First-principles data

Within DFT (PBEsol), tetragonal ScYAs₂ (P4/mmm) is found to have an electronic DOS in a window of about ±0.2 eV centered on the Fermi energy of 0.122 states/eV per atom, an arithmetic mean of the Voigt and Reuss shear moduli of 54.58 GPa, a Young's modulus (Voigt–Reuss–Hill average) of 135.1 GPa, an elastic tensor component C11 of 154.9 GPa, an elastic tensor component C12 of 75.87 GPa and an elastic tensor component C13 of 26.74 GPa.

FeCo (R-3m) was studied in DFT (PBE), where its magnetization M equals 2.07 μB/atom. Experimentally, Fe0.5Co0.5 (Pm-3m) has a saturation moment per atom of 2.42 μB (magnetization).

rhombohedral InSb (R3̄m) (on the lattice of AlSb) was studied in DFT (PBE), where its electronic DOS in a window of about ±0.2 eV centered on the Fermi energy equals 0.504 states/eV per atom and its average Fermi velocity equals 13.72 10⁵ m/s.

orthorhombic Al₂Ni₂Co (Imm2) was studied in DFT (PBE), where its a equals 2.675 Å, its b-axis length equals 3.524 Å, its unit cell dimension c equals 12.77 Å, its density equals 6.353 g cm⁻³ and its average nearest-neighbor distance equals 2.417 Å.